Compound	Space group	Case	Method	Remark	Result	expt.
trigonal In2Bi2Se5	P-3m1, #164	-	r2SCAN+rVV10	-	average volume per atom 29 Å³ per atom	-
Mo5B3	I4/mcm	-	r2SCAN meta-GGA	-	shear modulus 179 GPa; tensile modulus 450 GPa	-
double perovskite CuSr2TeO6	-	-	r2SCAN+U+rVV10	-	relative weight of four-phonon processes in the scattering of heat-conducting phonons at 300 K (r2SCAN+U Boltzmann transport) 12.0 %; phonon mean free path at 50% cumulative lattice thermal conductivity at 300 K (BTE, r2SCAN+U) 13.8 nm	-
CuRu2V3O12	P-1	-	r2SCAN+U	-	mass per unit volume 4.31 g/cm3; decomposition energy ΔE_d (compound minus competing phases) 73 meV/atom; D(E_F) 0.15 per eV per atom	-
inverse spinel In2MgS4	Imma, #74	carriers: holes	PBEsol, with HSE06's band energies	-	absolute value of the Seebeck coefficient S at p = 10¹⁸ cm⁻³ (p-type, same model) 750 uV/K; valence-band DOS mass m*_DOS based on HSE06 band energies 7.99 m0	-
Mg3ZnO4	Cm	-	a switching path (energies and Berry phases in r2SCAN+rVV10)	-	ideal polarisation reversal field 70.9 MV/cm	-
rhombohedral ZrBa4O6	R-3c, #167	-	G0W0 from r2SCAN (with r2SCAN's spin-orbit coupling added)	-	calculated minimum direct band gap (G0W0+SOC) 4.99 eV; calculated ΔE_g (direct minus fundamental, SOC-corrected G0W0) 0.00 eV	-
cubic Ti2C	Fd-3m, #227	-	r2SCAN meta-GGA	-	signed spin polarisation of the current (majority +, minority −) 0.00 %; smallest principal plasma frequency 2.64 eV; largest principal plasma frequency 2.64 eV; ρλ figure of merit 24.7 10⁻¹⁶ Ω m²; product of bulk resistivity and mean free path along the most favourable axis 24.7 10⁻¹⁶ Ω m²; ρλ along the worst axis 24.7 10⁻¹⁶ Ω m²	-
Y2RuGa4Ge2	I4/mmm	-	r2SCAN meta-GGA	-	average volume per atom 19 Å³ per atom	-
rhombohedral BiLaO3	R3c, #161	-	r2SCAN meta-GGA	without LO-TO splitting	top zone-centre optical mode 546 1/cm	-
Mn8Sn5	Pnma	-	r2SCAN, Reuss's bound at 300 K	-	bulk modulus (Reuss bound) at 300 K calculated with r²SCAN 60.3 GPa	-
monoclinic SrCaO4	C2, #5	-	DD-r2SCANH with spin-orbit coupling	-	excess of the smallest direct bandgap over the fundamental bandgap at the DD-r2SCANH level 0.54 eV	-
Y3O4Br	Cmcm	-	Boltzmann equation in the hybrid HSE06	-	off-diagonal fraction κ_OD/κ_L at 300 K from phonon Boltzmann transport at the HSE06 level 4.96 %; κ_ph anisotropy ratio (max/min, 300 K, HSE06-BTE) 1.85; κ_L along the lowest-κ direction at 300 K (HSE06, BTE) 3.88 W/(m K); mode-averaged relative phonon linewidth ⟨Γ/ω⟩ (HSE06 + BTE, 300 K) 1.61 %; average lattice thermal conductivity at 300 K (HSE06) 5.74 W/(m K)	-
(0001)-oriented trigonal Mn2CuO6 surface	P-31m, #162	-	r2SCAN meta-GGA	-	surface formation energy 0.8 J m-2	-
monoclinic GeAsSe	C2/m, #12	-	rev-vdW-DF2	-	average volume per atom 25 Å³ per atom	GeAsSe (Pnna): volume 24.94 Å³/atom (diffraction)
(11-20)-oriented hexagonal Nb3Se4 surface	P63/m, #176	-	r2SCAN meta-GGA	-	surface formation energy 0.7 J m-2	-
trigonal Mg3SeS2	P-3m1, #164	-	DD-r2SCANH with spin-orbit coupling	-	calculated bandgap 3.6 eV	-
Ba4As3	I-43d	-	r2SCAN+rVV10	-	average volume per atom 35 Å³ per atom	-
monoclinic GeNbTe6	Pm, #6	-	r2SCAN+rVV10	-	E_p,mid/E_p,max of the three principal plasma energies 1; integrated solar absorptance A_sol of an optically flat surface 47 %; T_vis (daylight, 200 nm thick film) 0.00 %; −ε′/ε″ (555 nm) 0.00; reflectivity at 555 nm 47 %; ΔR between polarizations at 555 nm 13 points	-
tetragonal HgBeSi2As4	I-4, #82	-	Boltzmann equation in r2SCAN	-	r2SCAN Boltzmann-transport lattice thermal conductivity anisotropy (highest/lowest direction) at 300 K 1.27; lowest principal lattice thermal conductivity at 300 K from the phonon Boltzmann equation with r2SCAN force constants 7.68 W/(m K); mean relative phonon linewidth at 300 K (r2SCAN) 0.8 %; average lattice thermal conductivity at 300 K from the Boltzmann transport equation with r2SCAN 9.04 W/(m K)	-
(01-15)-oriented rhombohedral CdHgSeS surface	R3m, #160	-	r2SCAN meta-GGA	may be polar	surface formation energy 0.4 J m-2	-
orthorhombic Co2TeSeBr2	Pmm2, #25	-	r2SCAN+rVV10	-	incompressibility 36 GPa	-
cubic Hg3MgTe4	P-43m, #215	-	r2SCAN meta-GGA	-	incompressibility 39 GPa	-
tetragonal NbZr4C5	I4/mmm, #139	-	r2SCAN meta-GGA	-	intrinsic resistivity at 300 K 27 micro-ohm cm	-
tetragonal InZn2LiTe4	I-42m, #121	-	AMSET without the carriers' screening of phonons (r2SCAN's bands fitted to HSE06's, with spin-orbit coupling)	-	polar optical phonon (POP) fraction of intrinsic hole scattering at 600 K 94 %; thermoelectric power factor (PF) anisotropy ratio, best/worst axis, with hole doping optimized for the best axis (AMSET, T = 600 K) 1.0; doping-optimised p-type AMSET power factor along the most favourable axis at 600 K 12.5 μW/(cm K²); σ (p = 10¹⁹ cm⁻³, 600 K, AMSET) 39 S/cm; μ_h (p = 10¹⁹ cm⁻³, 600 K, AMSET) 24 cm2/V·s	-
orthorhombic Sc2B3C2	Cmmm, #65	-	phonons alone in r2SCAN, at 300 K	-	electronic mean free path ℓ at T = 300 K from r²SCAN, with any spin–orbit coupling correction included 7.1 nm; r2SCAN electron-phonon resistivity at 300 K, SOC-corrected where applicable 21.58 micro-ohm cm	-
rhombohedral Ga4HgAs4Se	R3m, #160	-	r2SCAN meta-GGA	-	shear modulus 38 GPa; tensile modulus 97 GPa	-
Ca2GeO4	Pnma	-	HSE06 hybrid DFT	without LO-TO splitting	top zone-centre optical mode 762 1/cm	-
triclinic SrMgCrP2O8	P-1, #2	-	r2SCAN meta-GGA	-	shear modulus 48 GPa; tensile modulus 123 GPa	-
trigonal SrCo2P2O8	P-3, #147	gap: own, wavelength: 589, thickness: 500	r2SCAN+U with independent particles and r2SCAN+U's gap, where absorption reaches 1 per μm	by direct transitions alone, 0.08 eV above the indirect gap	photon energy at which the absorption coefficient reaches 1 μm⁻¹ 4.12 eV	-
BaCeO3	Pnma	-	r2SCAN meta-GGA	-	mass per unit volume 6.30 g/cm3; decomposition energy ΔE_d (compound minus competing phases) -39 meV/atom; cohesion energy 6.33 eV/atom	density 6.355 g/cm³ (perovskite type, X-ray cell volume)
orthorhombic In3Te	Imma, #74	-	r2SCAN+rVV10	-	magnetic moment 0.0 μB per atom	-